DFT results

[r²SCAN+rVV10] Sr2ZrCl8 [P2_1/c, no. 14]: calculated E_g^dir = 3.66 eV
[r²SCAN+rVV10] AlP3O9 [R-3, no. 148]: calculated E_g^dir = 6.73 eV
[r2SCAN meta-GGA] cubic CsSrCl3: calculated E_g^dir = 5.94 eV
[HSE06 hybrid DFT] Ba2AuI4Br [C2/m, no. 12]: calculated E_g^dir = 4.33 eV, density = 4.92 g/cm^3
[r²SCAN+rVV10] BaBe2N2 [I4/mmm, no. 139]: calculated E_g^dir = 1.26 eV
[r²SCANh] Mg2TiGeO6 [R3, no. 146]: calculated E_g^dir = 4.79 eV, density = 4.46 g/cm^3, energy above the lowest-energy combination of other phases = 31 meV per atom
[HSE06 hybrid DFT] UOTe [P4/nmm]: calculated E_g^dir = 0.10 eV
[HSE06 hybrid DFT] Cs4PtCO3 [P-6m2, no. 187]: calculated E_g^dir = 2.98 eV
[HSE06 hybrid DFT] Na2ZrF6 [Fm-3m]: calculated E_g^dir = 8.08 eV, density = 2.93 g/cm^3, energy above the lowest-energy combination of other phases = 228 meV per atom
[HSE06 hybrid DFT] Sr2PtHfO6 [I4/m, no. 87]: calculated E_g^dir = 3.53 eV
[GGA-PBEsol] CaAs2O6 [P-31m]: calculated E_g^dir = 4.00 eV
[HSE06 hybrid DFT] BeSO4 [F-43m]: calculated E_g^dir = 7.89 eV
[HSE06 hybrid DFT] CsKPt [Pnma, no. 62]: calculated E_g^dir = 2.24 eV
[HSE06 hybrid DFT] defect pyrochlore AgSbO3: calculated E_g^dir = 2.17 eV; vs expt.: band gap 2.3 eV (powder, spectroscopic ellipsometry)
[HSE06 hybrid DFT] CuTeSeCl [P2_1/c, no. 14]: calculated E_g^dir = 1.46 eV
[GGA-PBE] CsCuO [Cmcm]: calculated E_g^dir = 1.16 eV
[HSE06 hybrid DFT] double perovskite NaBa2OsO6: calculated E_g^dir = 1.18 eV
[HSE06 hybrid DFT] Ba2C2O [P-3m1, no. 164]: calculated E_g^dir = 4.43 eV
[HSE06 hybrid DFT] K2TlAg3S3 [Cmcm]: calculated E_g^dir = 2.44 eV
[HSE06+D3] matlockite-type SrClF [P4/nmm]: calculated E_g^dir = 7.30 eV, density = 4.10 g/cm^3, energy above the lowest-energy combination of other phases = -58 meV per atom
[HSE06 hybrid DFT] BaMnSbF [P4/nmm, no. 129]: calculated E_g^dir = 1.54 eV
[GGA-PBEsol] TlBiO2 [P2_1/m, no. 11]: calculated E_g^dir = 1.82 eV
[HSE06 hybrid DFT] K3Be2ZnAs3 [P-62m, no. 189]: calculated E_g^dir = 1.81 eV
[PBE0] Rb2NaInF6 [P-3m1, no. 164]: calculated E_g^dir = 8.03 eV, density = 3.53 g/cm^3
[HSE06 hybrid DFT] TlAlTe2 [C2/m]: calculated E_g^dir = 1.91 eV
[r²SCAN+U] HeCoF3 [I4/mcm, no. 140]: calculated E_g^dir = 2.45 eV
[HSEsol] CsCl-type CsAu [Pm-3m]: calculated E_g^dir = 1.67 eV, bandgap calculated with spin–orbit coupling (SOC) = 1.02 eV, density = 7.28 g/cm^3, energy above the lowest-energy combination of other phases = 36 meV per atom; vs expt.: optical gap 2.5 eV (strong excitonic absorption threshold, weaker absorption at lower energies, optical absorption), density 7.065 g/cm³ (CsCl type)
[HSE06 hybrid DFT] Y2O3 [R-3, no. 148]: calculated E_g^dir = 5.73 eV; vs expt.: Y2O3 (Ia-3): band gap 5.7 eV
[HSE06 hybrid DFT] RbTlAc2Te4 [R-3m, no. 166]: calculated E_g^dir = 2.72 eV
[HSE06 hybrid DFT] FrSrSb [P4/nmm, no. 129]: calculated E_g^dir = 1.75 eV
[HSEsol] Rb2P2S6 [Immm, no. 71]: calculated E_g^dir = 2.78 eV, density = 2.57 g/cm^3, energy above the lowest-energy combination of other phases = -54 meV per atom
[HSE06 hybrid DFT] Mg2In2Se5 [Imm2]: calculated E_g^dir = 1.37 eV